[r2SCAN+rVV10] NiO2, F substituting for O in a sheet, 1 in 24 (remark: doubtful: differences from other cells or methods may come from unequal k-meshes, smearings or other settings): max. atomic spin moment m_s = 0.352 Bohr magnetons
[PBEsol+SOC] BaMnPtO6 in P312: max. atomic spin moment m_s = 2.032 Bohr magnetons, largest absolute orbital contribution to an atom's magnetic moment = 0.079 Bohr magnetons
[r2SCAN+D3(BJ)] BaMgBiF in P4/nmm, S substituting for F, 1 in 8: max. atomic spin moment m_s = 0.104 Bohr magnetons
[HSE] GdAlF6 in Fm-3m: max. atomic spin moment m_s = 6.839 Bohr magnetons
[GGA-PBEsol] PbMn2Cl6 in P-31m, (10-11)-oriented surface, film thickness 12.4 Å: max. atomic spin moment m_s = 4.396 Bohr magnetons
[r2SCAN+rVV10] CoCuF6 in R-3 (remark: doubtful): max. atomic spin moment m_s = 3.018 Bohr magnetons
[GGA-PBEsol] Zr6Ti3VAg2 in I4mm (remark: doubtful): max. atomic spin moment m_s = 0.633 Bohr magnetons
[HISS] ZrTiSn in I4/mmm, (100)-oriented surface, film thickness 4.0 Å (remark: doubtful): max. atomic spin moment m_s = 1.392 Bohr magnetons
[LDA+U] BaMnS2O8 in R-3: max. atomic spin moment m_s = 4.666 Bohr magnetons
[DD-r2SCANH] KNaMnH6 in F-43m: max. atomic spin moment m_s = 3.347 Bohr magnetons
[r²SCAN] Ba2Sc2O5 in C2/c, substitutional hydrogen impurity at the oxygen site (site 2 of 4), substituted fraction x = 1/20: max. atomic spin moment m_s = 0.035 Bohr magnetons
[HSE12s] CrTi2ZrN4 in P4/mmm: max. atomic spin moment m_s = 2.936 Bohr magnetons
[HSE12s] Sn3AsTe2, (110) film, about 12 Å thick (on the ordered crystal's own axes), with Ti for the outermost Sn: max. atomic spin moment m_s = 1.584 Bohr magnetons
[HSE] IrNiO4 in P2/c, (001)-oriented surface, film thickness 5.0 Å: max. atomic spin moment m_s = 1.598 Bohr magnetons
[SOGGA] MnAuCuAl in F-43m: max. atomic spin moment m_s = 3.533 Bohr magnetons, MAE per atom (> 0 for easy axis) = 0.000 meV atom⁻¹, magneto-crystalline anisotropy energy (MAE) per volume (positive values favour an easy axis) = 0.000 MJ/m³, μ_orb of the most magnetic element = 0.009 Bohr magnetons
[HSE06+D3(BJ)] SnH2F2 in P2_1, substitutional indium impurity at the tin site, substituted fraction x = 1/6 (remark: doubtful: differences from other cells or methods may come from unequal k-meshes, smearings or other settings): max. atomic spin moment m_s = 0.212 Bohr magnetons
[vdW-DF2] trirutile-type nickel tantalate: max. atomic spin moment m_s = 1.581 Bohr magnetons [lab value: ordered moment 1.6 μB (for Ni, 1.5 K, neutron powder diffraction)]
[r2SCAN-L] H2MnPCO6 in C2/m: max. atomic spin moment m_s = 4.590 Bohr magnetons
[HISS] SmCsSe2 in R-3m: max. atomic spin moment m_s = 5.380 Bohr magnetons
[r²SCAN] Na3VBr6 in C2: max. atomic spin moment m_s = 1.926 Bohr magnetons
[GGA-PBEsol] MnBiSe2Br in Pnma (remark: not the ground state): max. atomic spin moment m_s = 4.353 Bohr magnetons
[HSE] NbGaF6 in R-3, Zr substituting for Nb, 1 in 4: max. atomic spin moment m_s = 0.193 Bohr magnetons
[GGA-PBEsol] CeC3O6H3 in R3m, neutral hydrogen vacancy, 26-site supercell: max. atomic spin moment m_s = 0.849 Bohr magnetons
[mTASK] HoCsSe2 in R-3m: max. atomic spin moment m_s = 3.877 Bohr magnetons
[HSE] Fe2Bi3SbF16 in Cm: max. atomic spin moment m_s = 3.612 Bohr magnetons, mixing energy relative to FeBi2F8 and FeSb2F8 in the C2/m structure = 8.320 meV atom⁻¹
[GGA-PBEsol] two-layer pseudowollastonite (monocalcium silicate) in C2/c, substitutional indium impurity at the calcium site (site 2 of 2), substituted fraction x = 1/6 (remark: doubtful: two programs disagree under PBEsol): max. atomic spin moment m_s = 0.230 Bohr magnetons
[r2SCAN+D3(BJ)-ATM] double perovskite Ca2OsInO6 (remark: not the ground state): max. atomic spin moment m_s = 1.627 Bohr magnetons
[r²SCAN] Hf2WIrO8 in Cmmm, neutral O vacancy (next to 2 Hf and 1 Ir), 24-atom cell: max. atomic spin moment m_s = 0.508 Bohr magnetons
[r2SCANh] KAgReBr5Cl in P1: max. atomic spin moment m_s = 2.590 Bohr magnetons
[r2SCAN+rVV10] TlCrO2Cl2 in Pmm2, 2D slab, 1-layer-thick film: max. atomic spin moment m_s = 2.628 Bohr magnetons
[GGA-PBEsol] CaInVF6 in P312: max. atomic spin moment m_s = 1.606 Bohr magnetons
[r²SCAN] MnZn2N3 in Cmc2_1 (remark: not the ground state): max. atomic spin moment m_s = 1.768 Bohr magnetons, density of states N(E) averaged over approximately E_F ± 0.4 eV = 0.092 states/eV per atom, spin polarization near the Fermi level = 86.00 %